Computed values

Compound; Space group; Case; Method; Remark; Calculated E_g^dir [eV]; expt.
wurtzite gallium nitride; -; +1% [112̄0] uniaxial strain; HSE06@PBE; -; 2.859; unstrained GaN (2H, P63mc): band gap = 3.4 eV
cubic lithium iodide; -; under 2 GPa; GW (G₀W₀@LDA); -; 6.242; LiI (Fm-3m) at ambient pressure: band gap = 5.9 eV
GaAlAs₂; P3m1; -; HSE; -; 1.619; -
KYHf₂Se₆; Amm2; cell parameters taken from KYHf₂S₆; GGA-PBEsol; doubtful: the gap is so narrow that the bands may be crossed or inverted; 0.420; -
aluminium chloride (AlCl₃); C2/m; -; GW (G₀W₀@PBE); -; 7.943; -
Si₅C₄Ge; I4̄; +0.5% equibiaxial strain in (001); rSCAN; -; 1.416; -
HfTiZr₂O₈; I4̄2m; +1.5% equibiaxial strain in (110); GGA-PBEsol; -; 3.518; -
PbHgSSe; R3m; -; HSE06@PBE; -; 1.240; -
MgBiVO₅; P2₁/c; +0.8% equibiaxial strain in (001); GGA-PBEsol; -; 3.083; -
InGa₃Al₂N₆; Cm; -; GGA-PBEsol; -; 1.613; -
MoSeTe; P6̄m2; +1% equibiaxial strain in (0001); PBE+D3(BJ); -; 0.579; -
cesium tellurium iodide (Cs₂TeI₆); Fm3̄m; strained +3.6% in shear between [110] and [001]; r2SCAN+D4; -; 1.721; -
InAl₂Sb₃; P3m1; -; GW (G₀W₀@LDA); -; 1.181; -
silver bismuth tetraiodide (AgBiI₄); Imma; -; PBE0@PBE; -; 2.949; AgBiI4 (alloy, Fd-3m): smallest direct gap = 1.8 eV (film, UV-vis absorption)
InGaSSe; R3m; -; PBE+D3; -; 0.878; -
WO3; Pm-3m; -; GGA-PBEsol; -; 1.552; WO3 (P21/c): smallest direct gap = 3.5 eV (direct optical gap, photoelectrochemical)